Simulation summary

We ran r²SCAN on an ultrathin sheet of Mo2S2SeTe (remark: doubtful) and found that its electron affinity χ is 3.84 eV.
When a (100) slab of BaMg2As2 (I4/mmm, no. 139) (17.2 Å thick film) is calculated with TASK, the electron affinity χ is 2.19 eV.
We ran r²SCAN on a (11-20) slab of ordered In0.5Al0.5Te (R3m, no. 160) (6.1 Å thick film) and found that its electron affinity χ is 4.00 eV.
When an ultrathin sheet of ordered MoSe0.5Te1.5 (Cm, no. 8) (3-layer-thick film) is calculated with rSCAN (remark: doubtful), the electron affinity χ is 4.65 eV.
When a (100) slab of ordered Ba0.5Ca0.5Te2 (P4/nbm, no. 125) (6.9 Å thick film) is calculated with r²SCAN, the electron affinity χ is 3.75 eV.
We ran GGA-PBEsol on a (100) slab of NaAg4Cl5 (I4/mmm, no. 139) (7.7 Å thick film) and found that its electron affinity χ is 4.16 eV.
When a (100) slab of ordered InAs0.2Sb0.8 (I-4, no. 82) (5.1 Å thick film) is calculated with GAM, the electron affinity χ is 4.13 eV.
When a (100) slab of RbBaBr3 (Pmmn, no. 59) (9.8 Å thick film) is calculated with r²SCAN, the electron affinity χ is 1.74 eV.
When the (11-20) surface of NaN3 (R-3m) (10.9 Å film) is calculated with r²SCAN, the electron affinity χ is 1.05 eV.
We ran HSE on a (010) slab of Ta2VO6 (C2/m, no. 12) (7.4 Å thick film) and found that its electron affinity χ is 2.11 eV.
We ran GGA-PBEsol on a (010) slab of InAl2NAs2 (Cm, no. 8) (3.7 Å thick film) and found that its electron affinity χ is 3.96 eV.
When the (11-20) surface of CdS (R3m) (6.2 Å film) is calculated with N12-SX, the electron affinity χ is 3.49 eV. As measured, CdS (P63mc) has an electron affinity of 4.8 eV (single crystal, photoemission).
We ran HSE on a (100) slab of aluminium antimonide (AlSb) (P4_2/mnm, no. 136) (18.7 Å thick film) and found that its electron affinity χ is 4.64 eV. In the lab, AlSb (zincblende, F-43m) shows an electron affinity of 3.65 eV.
We ran LDA on an ultrathin sheet of ScSiTe3 (P-31m, no. 162) (layer number N = 1) and found that its electron affinity χ is 4.99 eV.
When a sheet of 2H-MoSSe (P63mc) (1 layer) is calculated with rev-vdW-DF2 (remark: doubtful), the electron affinity χ is 4.59 eV.
We ran LDA on a (100) slab of Al3PAs2 (C2, no. 5) (5.9 Å thick film) and found that its electron affinity χ is 5.26 eV.
When a (010) slab of CaHOAt (C2/m, no. 12) (8.3 Å thick film) is calculated with HSE, the electron affinity χ is 1.96 eV.
When an ultrathin sheet of BiSb2GaSe6 (Cm, no. 8) (2-layer-thick film) is calculated with LDA (remark: doubtful), the electron affinity χ is 5.28 eV.
When a (100) slab of BaI4 (P-1, no. 2) (11.5 Å thick film) is calculated with r²SCAN+D3(BJ)-ATM, the electron affinity χ is 4.51 eV.
When a (100) slab of ordered SrS0.8Se0.2 (C2/m, no. 12) (6.1 Å thick film) is calculated with GGA-PBEsol, the electron affinity χ is 2.91 eV.
We ran r²SCAN on a (010) slab of double perovskite Sr2LuNbO6 (11.6 Å thick film) and found that its electron affinity χ is 2.44 eV.
We ran PBEsol+D3(BJ) on a (010) slab of MgCd2Se3 (Imm2, no. 44) (19.2 Å thick film) and found that its electron affinity χ is 4.63 eV.
We ran HSE on a (010) slab of Cu2SiS3 (~11 Å thick, indexed on the ordered crystal's axes, outermost S replaced by O) and found that its electron affinity χ is 3.83 eV.
When a (11-20) slab of Pb3Se2Te (P-3m1, no. 164) (8.8 Å thick film) is calculated with optB88-vdW, the electron affinity χ is 3.79 eV.
We ran rVV10 on an ultrathin sheet of ScSiSe3 (R-3, no. 148) (4-layer-thick film) and found that its electron affinity χ is 5.03 eV.
We ran GGA-PBEsol on a (010) slab of Cs2Cd2OSe2 (C2/m, no. 12) (8.7 Å thick film) and found that its electron affinity χ is 2.77 eV.
When a (100) slab of Mg3MnO4 (I4/mmm, no. 139) (6.4 Å thick film) is calculated with HSE (remark: not the ground state), the electron affinity χ is 1.61 eV.
We ran HSE on a (010) slab of roterbärite (CuPdBiSe3) (11.9 Å thick film) and found that its electron affinity χ is 4.61 eV.
When a (010) slab of MgHg2SeTe2 (Cm, no. 8) (4.5 Å thick film) is calculated with HSE, the electron affinity χ is 3.44 eV.
When a (100) slab of Mg2AgGaS4 (I-42m, no. 121) (5.7 Å thick film) is calculated with LDA, the electron affinity χ is 4.46 eV.
We ran HISS on a (001) slab of CsHg2GaSe4 (~9 Å thick, indexed on the ordered crystal's axes, outermost Hg replaced by Zn) and found that its electron affinity χ is 3.57 eV.
We ran r²SCAN on a (001) slab of Ca3InN3 (Cmcm, no. 63) (10.0 Å thick film) and found that its electron affinity χ is 3.02 eV.